* chalcopyrite MgSiP2: HSE06 calculated Eg (direct) 2.013 eV [observed: band gap 2.34 eV (chalcopyrite, UV-vis-NIR transmittance)]
* TaTiNb5Pd (space group Immm): PBEsol mean atomic volume 16.8 Å³/atom
* Cd2SnGeP4 (space group Aem2): SG4 mean atomic volume 23.5 Å³/atom
* W2B (space group No. 140), 9 GPa: HISS+SOC calculated bandgap energy 0.00 eV [observed: W2B (I4/mcm) at ambient pressure: band gap 0 eV (a metal, no gap)]
* Ag4ZrTe4 (space group No. 121): r²SCAN (remark: doubtful) electron band mass 0.68 m0
* Sc4RhCo2Hg (space group R-3m): HSE06 density of states within about 0.2 eV of the Fermi energy 0.384 states/eV per atom, near-EF spin polarization 6.84 %, largest atomic spin magnetic moment 1.817 μ_B
* Mn4FePtCo4 (space group P4mm): r²SCAN isotropic aggregate VS 3.147 km s⁻¹, elastic-constant Debye temperature TD 454.0 K
* Ca2MnBr6 (space group R-3): PBEsol+SOC total magnetic moment per atom 0.56 μB per atom
* Ca2ZnSb2 (space group No. 12): SevenNet-l3i5 (machine-learned potential) (remark: without LO-TO splitting) highest optical phonon frequency at Γ 174 cm-1
* YCr2AlO6 (space group No. 146): HSE06 total magnetic moment per atom 0.60 μB per atom
* C16H48Ge4Tl2P2 (space group P-1): BLYP+D3(BJ) calculated Eg (direct) 3.355 eV
* WPt5 (space group No. 123): PBEsol mean atomic volume 15.1 Å³/atom